First-principles data

crystal, symmetry, case, theory, remark, result, lab value
monoclinic HgAg2SiSe3Te, Cm, (001)-plane biaxial strain: +0.75%, DFT (PBEsol), without LO-TO splitting, top zone-centre optical mode 387 cm-1, -
CaPtTe, I41md, -, WC, -, V/N 24 Å3/atom, -
rhombohedral Sb3S2, R-3m, -, PET-OMAD-S (machine-learned potential), -, min. optical phonon freq. at Γ (imag. as negative) 39.93 cm-1, -
V3InO6, R3, -, DFT (r2SCAN), without LO-TO splitting, top zone-centre optical mode 605 cm-1, -
trigonal VZrTaN3, P3, at the lattice parameters of TaNbVN3, DFT (r2SCAN), -, "phonon-limited basal-plane resistivity at 300 K 46.49 micro-ohm cm; ρc (phonon-limited, 300 K) 63.46 micro-ohm cm; electron-phonon coupling parameter 0.463; conduction-electron mean free path at 300 K 5.448 nm", -
Ca2GaIO6, R3, -, DFT (PBEsol), -, V/N 15 Å3/atom, -
rhombohedral Zn3Hg2Se5, R3m, -, PET-MAD-S 1.6 (machine-learned potential), -, G_VRH 21.34 GPa; VRH Young's modulus 56.50 GPa; elastic stiffness c11 82.73 GPa; elastic stiffness c12 36.77 GPa; elastic stiffness c13 34.86 GPa; elastic stiffness c33 106.0 GPa, -
KSr4, R-3m, -, PET-OMAD-S (machine-learned potential), -, min. optical phonon freq. at Γ (imag. as negative) 55.51 cm-1, -
tetragonal Ta4N3, I4/mmm, +1.6% uniaxial strain parallel to [001], DFT (r2SCAN), -, V/N 12 Å3/atom, -
Y3AsS2, P-3m1, -, DFT (r2SCAN), -, ρ 5.036 g cm⁻³; mean nearest-neighbour (NN) spacing 2.806 Å; length of lattice vector a 3.992 Å; c-axis length 9.694 Å; average nearest-neighbor distance at the 6-coordinate Y site 2.815 Å, -
cubic Cu5Y, F-43m, -, SOGGA, -, V/N 14 Å3/atom, Cu5Y (P6/mmm): volume = 14.76 Å³/atom (diffraction)
tetragonal ZnCdMg2O4, P-4m2, -, hybrid DFT (HSE06), -, theoretical min. direct gap 2.925 eV, -
SrMgAu2Ga2, P-3m1, -, r2SCAN+SOC, -, electronic density of states near the Fermi level (within about 0.2 eV) 0.331 states/eV per atom, -
monoclinic NiCoRh8, P2/m, -, DFT (r2SCAN), doubtful, E_f 0.0 eV atom⁻¹, -
Mg2Al2S3Te2, P-3m1, at 1.5 GPa, HSE06+D3, without LO-TO splitting, top zone-centre optical mode 586 cm-1, -
orthorhombic TiWMo2Si4, Pmm2, -, DFT (PBEsol), -, V/N 14 Å3/atom, -
Ba2Ca2SbTe2Cl, I4/mmm, -, AM05, -, E_f -1.6 eV atom⁻¹, -
hexagonal Cu2Co, P-62m, -, r2SCAN+rVV10, -, electronic density of states near the Fermi level (within about 0.2 eV) 1.219 states/eV per atom; spin polarization around the Fermi energy -73.23 %; maximum local spin moment 1.821 μ_B, -
orthorhombic FeCa2O3, Immm, -, optB86b-vdW, -, electronic density of states near the Fermi level (within about 0.2 eV) 0.510 states/eV per atom; spin polarization around the Fermi energy -71.48 %, -
Cs2RbRhF6, R-3, -, HSE12, doubtful: it includes the strain energy of another functional's geometry, energy relative to the composition-weighted average of Cs3RhF6 and Rb3RhF6 in their R-3 forms -20.71 meV atom⁻¹, -
YRu2GeSi, I4mm, -, optB86b-vdW, "doubtful: the average over energy may be far from the value at the Fermi level itself, and can even change the other way", electronic density of states near the Fermi level (within about 0.2 eV) 0.540 states/eV per atom, -
NiCN2, R-3m, -, DFT (r2SCAN), -, E_f 0.0 eV atom⁻¹, -
tetragonal Al3CuRu2, P4/mmm, -, DFT (PBEsol), -, "elastic stiffness c33 316.3 GPa; elastic stiffness c44 106.8 GPa; direction-averaged Drude plasma frequency 5.156 eV; ab-plane unscreened plasma frequency 5.677 eV; bare c-axis plasma frequency ωp,c 3.912 eV; directionally averaged resistivity–mean free path product 12.69 10⁻¹⁶ Ω m²", -
HfZnAl2, P4/mmm, -, SG4, -, E_f -0.4 eV atom⁻¹, -
LiGaSe2, P-4m2, -, DFT (PBEsol), -, E_f -0.9 eV atom⁻¹, -
orthorhombic SnSi5, Imm2, -, DFT (LDA), doubtful: it includes the strain energy of another functional's geometry, E_f 0.1 eV atom⁻¹, -
hexagonal Al3AuY3Ge2, P-62m, -, DFT (PBEsol), -, bulk resistivity at room temperature 78 micro-ohm cm, -
hexagonal Ga5IrTi3, P-62m, at the lattice parameters of Zr3IrGa5, DFT (r2SCAN), -, bulk resistivity at room temperature 159 micro-ohm cm, -
monoclinic Ti5Te, C2/m, -, SOGGA, -, E_f -0.3 eV atom⁻¹, -
trigonal HgScRbBr6, P312, -, LAK, -, theoretical Eg 2.6 eV, -
BaSrCu2, P4/mmm, -, PET-MAD-S 1.6 (machine-learned potential), -, bulk modulus K 26 GPa, -
Ba3P2O2Te6, P-3m1, -, DFT (PBEsol), -, elastic stiffness c44 7.20 GPa; polycrystalline Poisson's ratio ν (Hill average) 0.403, -